When CeSrO3 (Pnma, No. 62) is calculated with r2SCAN meta-GGA, the optical permittivity ε_opt is 4.76, the frequency of the softest optical mode at the Brillouin-zone center is 73 cm⁻¹, the wavenumber of the highest vibrational mode at the Brillouin zone center with TO–LO splitting is 657 cm⁻¹ and the average frequency ω_avg of the polar lattice vibrations is 129 cm⁻¹.
When ZrCs2O3 (Cmcm, No. 63) is calculated with PBE0, the optical permittivity ε_opt is 3.19, the frequency of the softest optical mode at the Brillouin-zone center is 37 cm⁻¹ and the wavenumber of the highest vibrational mode at the Brillouin zone center with TO–LO splitting is 737 cm⁻¹.
We ran HSE06 hybrid DFT on BaTeO3 (P21/m, No. 11) and found that its optical permittivity ε_opt is 3.45, its frequency of the softest optical mode at the Brillouin-zone center is 45 cm⁻¹ and its wavenumber of the highest vibrational mode at the Brillouin zone center with TO–LO splitting is 783 cm⁻¹.
We ran r2SCANh on Bi2MgSnO6 (R3) and found that its optical permittivity ε_opt is 4.83, its frequency of the softest optical mode at the Brillouin-zone center is 78 cm⁻¹ and its wavenumber of the highest vibrational mode at the Brillouin zone center with TO–LO splitting is 675 cm⁻¹.
We ran HSE06 hybrid DFT on TiCa2O4 (Pbca, No. 61) and found that its optical permittivity ε_opt is 4.17, its frequency of the softest optical mode at the Brillouin-zone center is 94 cm⁻¹ and its wavenumber of the highest vibrational mode at the Brillouin zone center with TO–LO splitting is 824 cm⁻¹.
We ran r2SCAN meta-GGA on monoclinic Sc2O3 and found that its optical permittivity ε_opt is 4.63, its frequency of the softest optical mode at the Brillouin-zone center is 120 cm⁻¹, its wavenumber of the highest vibrational mode at the Brillouin zone center with TO–LO splitting is 738 cm⁻¹, its average frequency ω_avg of the polar lattice vibrations is 228 cm⁻¹ and its lowest principal static relative permittivity is 21.6. In the lab, Sc2O3 (Ia-3) shows an electronic permittivity of 3.96 (square of refractive index).
We ran HSE06 hybrid DFT on β-Si3N4 (P63/m) and found that its optical permittivity ε_opt is 3.93, its frequency of the softest optical mode at the Brillouin-zone center is 183 cm⁻¹ and its wavenumber of the highest vibrational mode at the Brillouin zone center with TO–LO splitting is 1155 cm⁻¹. As measured, it has an electronic permittivity of 4.
We ran r2SCAN0 on Al5Sc3O12 (Ia-3d, No. 230) and found that its optical permittivity ε_opt is 3.36, its frequency of the softest optical mode at the Brillouin-zone center is 140 cm⁻¹ and its wavenumber of the highest vibrational mode at the Brillouin zone center with TO–LO splitting is 953 cm⁻¹.
When MoFeLaCaO6 (Pc, No. 7) is calculated with HSE06, on the structure from r2SCAN+U, the optical permittivity ε_opt is 6.64.
We ran r2SCAN meta-GGA on Ta2CdBa3O9 (P-3m1, No. 164) and found that its optical permittivity ε_opt is 4.38, its frequency of the softest optical mode at the Brillouin-zone center is 74 cm⁻¹ and its wavenumber of the highest vibrational mode at the Brillouin zone center with TO–LO splitting is 833 cm⁻¹.
We ran r2SCANh on cubic TaKO3 and found that its optical permittivity ε_opt is 4.63, its frequency of the softest optical mode at the Brillouin-zone center is -37 cm⁻¹ and its wavenumber of the highest vibrational mode at the Brillouin zone center with TO–LO splitting is 812 cm⁻¹. Measurements on it find an electronic permittivity of 4.592.
We ran HSE06, on the structure from r2SCAN+U on Cr5O12 (Pbcn, No. 60) and found that its optical permittivity ε_opt is 4.71.
When La3In5O12 (Ia-3d) is calculated with r2SCAN0, the optical permittivity ε_opt is 3.75, the frequency of the softest optical mode at the Brillouin-zone center is 71 cm⁻¹ and the wavenumber of the highest vibrational mode at the Brillouin zone center with TO–LO splitting is 689 cm⁻¹.
We ran PBEsol+U, on the structure from r2SCAN+U on Sr5Mn5O13 (P4/m) and found that its optical permittivity ε_opt is 7.51.
When Zr2SrBaO6 (P4/mmm, No. 123) is calculated with r2SCANh, the optical permittivity ε_opt is 4.15, the frequency of the softest optical mode at the Brillouin-zone center is -9 cm⁻¹ and the wavenumber of the highest vibrational mode at the Brillouin zone center with TO–LO splitting is 798 cm⁻¹.
We ran HSE06, on the structure from r2SCAN+U on Ca2MnO6H6 (P21/c, No. 14) and found that its optical permittivity ε_opt is 2.83.
When ScSbSe3 (R3m, No. 160) is calculated with r2SCAN meta-GGA, the optical permittivity ε_opt is 12.13.
We ran r2SCANh on BiBO3 (P21/c, No. 14) and found that its optical permittivity ε_opt is 4.00, its frequency of the softest optical mode at the Brillouin-zone center is 58 cm⁻¹ and its wavenumber of the highest vibrational mode at the Brillouin zone center with TO–LO splitting is 1376 cm⁻¹.
When MoY2O6 (C2/c, No. 15) is calculated with r2SCAN0, the optical permittivity ε_opt is 3.92, the frequency of the softest optical mode at the Brillouin-zone center is 97 cm⁻¹ and the wavenumber of the highest vibrational mode at the Brillouin zone center with TO–LO splitting is 929 cm⁻¹.
We ran r2SCANh on LaB3O6 (C2/c, No. 15) and found that its optical permittivity ε_opt is 3.06, its frequency of the softest optical mode at the Brillouin-zone center is 107 cm⁻¹ and its wavenumber of the highest vibrational mode at the Brillouin zone center with TO–LO splitting is 1571 cm⁻¹.
When NiLa2O4 (Cmce, No. 64) is calculated with HSE06, on the structure from r2SCAN+U, the optical permittivity ε_opt is 4.61.
We ran r2SCANh on Ta3LaO9 (Pnma, No. 62) and found that its optical permittivity ε_opt is 4.87, its frequency of the softest optical mode at the Brillouin-zone center is 14 cm⁻¹ and its wavenumber of the highest vibrational mode at the Brillouin zone center with TO–LO splitting is 920 cm⁻¹.
When VAlO4 (P-1, No. 2) is calculated with r2SCAN meta-GGA, the optical permittivity ε_opt is 3.61, the frequency of the lowest-lying optical mode is 100 cm⁻¹ and the wavenumber of the highest vibrational mode at the Brillouin zone center with TO–LO splitting is 1084 cm⁻¹.
We ran HSE06, on the structure from r2SCAN+U on tetragonal MoNiSr2O6 and found that its optical permittivity ε_opt is 4.73.
When CdI2-type SiS2 is calculated with HSE06+D3, the optical permittivity ε_opt is 6.35, the frequency of the softest optical mode at the Brillouin-zone center is 252 cm⁻¹ and the wavenumber of the highest vibrational mode at the Brillouin zone center with TO–LO splitting is 619 cm⁻¹.
We ran HSE06, on the structure from r2SCAN+U on BaCo2(PO4)2·H2O (C2, No. 5) and found that its optical permittivity ε_opt is 2.85.
When Ga2SiS (I-42d, No. 122) is calculated with r2SCANh, the optical permittivity ε_opt is 9.55, the frequency of the softest optical mode at the Brillouin-zone center is 87 cm⁻¹ and the wavenumber of the highest vibrational mode at the Brillouin zone center with TO–LO splitting is 424 cm⁻¹.
When TiPb2O4 (P42/mbc, No. 135) is calculated with r2SCAN meta-GGA, the optical permittivity ε_opt is 5.80, the frequency of the softest optical mode at the Brillouin-zone center is -86 cm⁻¹ and the wavenumber of the highest vibrational mode at the Brillouin zone center with TO–LO splitting is 656 cm⁻¹.
We ran HSE06, on the structure from r2SCAN on TaLi8O6 (P-1, No. 2) and found that its optical permittivity ε_opt is 3.29.
When La3AgGeS7 (P63) is calculated with r2SCAN meta-GGA, the optical permittivity ε_opt is 6.71, the frequency of the softest optical mode at the Brillouin-zone center is 35 cm⁻¹, the wavenumber of the highest vibrational mode at the Brillouin zone center with TO–LO splitting is 429 cm⁻¹ and the max. principal static dielectric constant εs is 16.2.
When ordered CaSe0.8S0.2 (I-4m2, No. 119) is calculated with HSEsol, the optical permittivity ε_opt is 4.34, the frequency of the softest optical mode at the Brillouin-zone center is 39 cm⁻¹ and the wavenumber of the highest vibrational mode at the Brillouin zone center with TO–LO splitting is 333 cm⁻¹.
We ran HSE06, on the structure from r2SCAN+U on Sr2MnO6H6 (P21/c, No. 14) and found that its optical permittivity ε_opt is 2.84.